r2SCAN meta-GGA predicts that VRe5B2 (Amm2) has a magnetic moment per atom of 0.00 μB per atom.

r2SCAN+rVV10 gives PH5Cl4 (Cm) an enthalpy of formation of -0.53 eV/atom.

DFT (PBEsol) gives TiNb2Ru3As3 (Amm2) a magnetic moment per atom of 0.00 μB per atom.

r2SCAN meta-GGA gives LiFe6Sn2Ge4 (P6/mmm) a ρ of 7.49 g/cm³, an energy above the convex hull of competing phases of 56 meV atom⁻¹, a cohesion energy of 4.01 eV/atom and a total DOS at the Fermi energy of 0.43 per eV per atom.

r2SCAN meta-GGA gives CeLu2Sc2Al5 (R-3m) a ρ of 5.56 g/cm³, a cohesion energy of 4.26 eV/atom and a total DOS at the Fermi energy of 0.39 per eV per atom.

r2SCAN+D4 gives monoclinic (N$_2$H$_4$)(As$_4$S$_4$) (C2, #5) an atomic volume of 18.7 Å^3/atom.

r2SCAN meta-GGA predicts that defect chalcopyrite zinc gallium sulfide (I-4, #82) has a minimum directional electron effective mass of 0.25 m_e, a heaviest principal electron mass of 0.29 m_e, a DOS effective mass of electrons m$_{de}$ of 0.25 m_e, an energy of the next band above the CBM at the same k-point, relative to the CBM of 0.75 eV, a minimum energy separation to the next conduction band for states near the CBM of 0.70 eV and a smallest principal effective mass of holes of 1.00 m_e.

DD-RSH-CAM with spin-orbit coupling predicts that orthorhombic KSr$_2$ScSe$_4$ (Cmmm, #65) has a calculated excess of the smallest direct bandgap over the fundamental bandgap at the DD-RSH-CAM level of 0.00 eV.

HSE06 hybrid DFT predicts that triclinic Cd$_{13}$Sb$_{10}$ (P1, #1) has a calculated minimum direct band gap of 0.55 eV.

r2SCAN meta-GGA predicts that tetragonal Eu$_2$CuBe$_3$Ge$_4$ (P-4m2, #115) has a modulus of elasticity in shear of 56.8 GPa and an E of 139 GPa.

r2SCAN+D4 predicts that monoclinic Bi$_2$AlTe$_2$BrCl$_4$ (C2/c, #15) has a calculated minimum direct band gap of 1.23 eV.

r2SCAN meta-GGA gives tetragonal ZrTiGe (I4/mmm, #139) a magnetic moment per atom of 0.00 μB per atom.

r2SCAN+rVV10 gives orthorhombic SnIBr (tin(II) bromide iodide) (Pnma, #62) a ρ of 5.27 g/cm³, an energy above the convex hull of competing phases of -12 meV atom⁻¹ and a cohesion energy of 2.82 eV/atom.

r2SCAN meta-GGA gives Y8Th3Co6Cd2 (Cm) an atomic volume of 24.1 Å^3/atom.

DFT (PBEsol) gives tetragonal UAsN (P4/nmm, #129) a magnetic moment per atom of 0.53 μB per atom.

r2SCAN+rVV10 gives cubic Tl$_2$CuSbSe$_3$ (P2$_1$3, #198) a magnetic moment per atom of 0.00 μB per atom.

r2SCAN meta-GGA predicts that orthorhombic SrCd$_2$ (Imma, #74) has a ρ of 5.98 g/cm³, an energy above the convex hull of competing phases of -75 meV atom⁻¹ and a total DOS at the Fermi energy of 0.59 per eV per atom.

r2SCAN meta-GGA predicts that orthorhombic Ca$_2$LaAu (Pmn2$_1$, #31) has a ρ of 5.24 g/cm³, an energy above the convex hull of competing phases of 43 meV atom⁻¹, a cohesion energy of 3.33 eV/atom and a total DOS at the Fermi energy of 1.07 per eV per atom.

GW (G0W0 from HSE06) predicts that cubic LiZrIrSn (F-43m, #216) (start: HSE06) has a calculated band gap of 2.06 eV.

In experiments on SiO2 (Fd-3m), the volume is 15.04 Å³/atom (diffraction). r2SCAN meta-GGA gives SiO2 (Fd-3m) an atomic volume of 16.9 Å^3/atom.

r2SCAN meta-GGA predicts that hexagonal CaY$_2$Be$_3$Si$_3$ (P-62m, #189) has an atomic volume of 18.0 Å^3/atom.

In experiments on CoSbS (Pmn21), the volume is 17.15 Å³/atom (diffraction). r2SCAN+rVV10 gives costibite cobalt sulfoantimonide an atomic volume of 16.8 Å^3/atom.

r2SCAN meta-GGA gives 9R perovskite barium metasilicate an atomic volume of 11.8 Å^3/atom.

HSE06 hybrid DFT gives Bi3O4Cl (C2/c) a calculated minimum direct band gap of 3.55 eV.